Calculated properties

Within PET-MAD-S 1.6 (machine-learned potential), Al2AsN (P4/mmm) (-4.5% uniaxial strain along [100]) is found to have a lowest optical phonon at the zone centre (negative if imaginary) of -360.8 cm⁻¹. Within WC, TlPbI3 (Pm-3m) is found to have a mean electron mass of 0.16 m_e. orthorhombic Cs₃NaH₄ (#47) was studied in PBE, where its volume equals 28.7 Å³/atom. orthorhombic Al₆Fe₆Er (#71) was studied in PBE, where its energy of formation equals -0.39 eV/atom. epsilon-Cu₃Sb was studied in PBEsol, where its energy of formation equals 0.06 eV/atom. In the lab, Cu3Sb (phase not stated) shows a formation enthalpy of -2.5 kcal/mol (298 K). Within MACE-MPA-0 (machine-learned potential), orthorhombic Zn₃CaTe₄ (#38) (remark: without LO-TO splitting) is found to have a top optical phonon of 215 cm-1. Within LAK, Ba2BiTaO6 (P4/mmm) (at 2.5 GPa) is found to have a density of states within about 0.2 eV of the Fermi level of 0.092 states/eV per atom. Within LAK, a two-dimensional crystal of Pb₃GeSe₄ is found to have a calculated band gap of 1.24 eV. Within PBE+D3(BJ), CuAu-I ordered GaInAs₂ (uniaxially strained by -1.5% along [110]) is found to have an energy relative to the unstrained cell of 0.937 meV/atom and a uniaxial stress, positive in tension of -0.791 GPa. LiAlPCl (R3m) was studied in PET-OMAD-S (machine-learned potential), where its energy of formation equals -0.26 eV/atom. wurtzite MgO (#186) was studied in PBE, where its calculated smallest direct gap equals 3.409 eV. Measurements on MgO (Fm-3m) find a band gap of 7.8 eV. Within MACE-MPA-0 (machine-learned potential), trigonal SnPb₂Se₂Te (#156) (P = 1.5 GPa) is found to have a volume of 30.0 Å³/atom. Within PET-MAD-S 1.6+D3(BJ) (machine-learned potential), rhombohedral BeK₄As₂ (#166) is found to have a volume of 33.0 Å³/atom. Experiment gives BeK4As2 (R-3m) a volume of 34.33 Å³/atom (diffraction). Zr10Pb7 (P-31m) was studied in PET-OMat-S (machine-learned potential) (remark: without LO-TO splitting), where its top optical phonon equals 213 cm-1. Within PBE, monoclinic Zr₂BiKO₆ (#12) ((010) biaxial strain, ε = +1.5%) is found to have a longest distance from O to its first shell of neighbours of 2.108 Å and a strain normal to the (010) plane of -1.026 %. Within PBEsol, monoclinic Zn₅MgO₆ (#8) ((001) biaxial strain, ε = -2.25%) is found to have a mean electron mass of 0.20 m_e. rhombohedral BiIn₃Au₂ (#160) was studied in rSCAN (remark: doubtful: it includes the strain energy of another functional's geometry), where its energy of formation equals -0.18 eV/atom. Within PBEsol, rhombohedral GaAl₃O₆ (#148) ((0001) plane strained biaxially by +2%, remaining dimensions unchanged) is found to have a hole mass (harmonic mean over directions) of 1.753 m_e, an energy relative to the unstrained cell of 12.23 meV/atom and a mean in-plane stress, positive in tension of 11.11 GPa. hexagonal Be (#194) was studied in r2SCAN, where its volume equals 7.9 Å³/atom. As measured, it has a volume of 8.11 Å³/atom (diffraction). Within PBE+D3, AgO4I (I-42m) (+0.8% biaxial strain in the (001) plane) (remark: doubtful: the gap is so narrow that the bands may be crossed or inverted) is found to have a calculated smallest direct gap of 0.831 eV. Within PBEsol, Zr3Mo3GaSn (R3) (at 9 GPa) is found to have a density of states within about 0.2 eV of the Fermi level of 1.060 states/eV per atom. Within SevenNet-0 (machine-learned potential), tetragonal SnGe₂Te₃ (#123) is found to have a volume of 29.0 Å³/atom. Within PBE, trigonal Ga₂PSb (#156) ((0001) biaxial strain, ε = -1%) is found to have a lattice constant a of 4.090 Å, a lattice constant c of 6.860 Å, a density of 4.882 g/cm³, a mean distance to the nearest neighbour of 2.459 Å, a shortest distance from P to its first shell of neighbours of 2.390 Å and a longest distance from P to its first shell of neighbours of 2.470 Å. orthorhombic Ga₃P₂As (#44) was studied in PBEsol (remark: doubtful), where its static permittivity equals 13.6.